DFT (PBEsol) gives a (110)-oriented surface of Al2CuRu (P4/mmm) (4.3-Å-thick slab) a work function of 4.78 eV. DFT (PBEsol) gives a (110)-oriented surface of ordered Ta0.5Nb0.5Ru (P4/mmm) (4.3-Å-thick slab) a work function of 4.44 eV. DFT (PBE) gives a (100)-oriented surface of WTa4C5 (I4/m) (14.1-Å-thick slab) a work function of 3.86 eV. PBE+rVV10L predicts that a (001)-oriented surface of ZrSi2 (Cmcm) (5.5-Å-thick slab) has a work function of 4.32 eV. In the lab, ZrSi2 (Cmcm) shows a work function of 3.8 eV (298 K). DFT (PBEsol) predicts that a (001)-oriented surface of rock-salt TiC (8.6-Å-thick slab) has a work function of 4.51 eV. As measured, it has a work function of 3.8 eV ((001) face, experiment quoted from Oshima et al.). r2SCAN meta-GGA gives a (001)-oriented surface of orthorhombic W2C (10.4-Å-thick slab) a work function of 3.96 eV. As measured, W2C (phase not stated) has a work function of 3.85 eV (polycrystal, carburised W wire, phase presumed W2C, Richardson constant A = 0.35 A/cm2/K2, thermionic emission). DFT (PBE) gives a sheet of MoReSe4 (Cm) (1 layer) a work function of 4.26 eV. DFT (PBEsol) gives a (11-20)-oriented surface of NbTaC (P3m1) (9.3-Å-thick slab) a work function of 3.56 eV. r2SCAN meta-GGA gives a (11-20)-oriented surface of Ni2PtCo2 (R3m) (5.1-Å-thick slab) a work function of 4.60 eV. DFT (PBEsol) gives a (11-20)-oriented surface of GeSiCSn (P3m1) (5.6-Å-thick slab) a work function of 4.96 eV. RPBE gives a (001)-oriented surface of AlNb4Te8 (F-43m) (16.9-Å-thick slab) a work function of 4.71 eV. r2SCAN+D4+SOC gives the (11-20) surface of NaHg2 (P6/mmm) (10.3 Å film) a work function of 3.69 eV.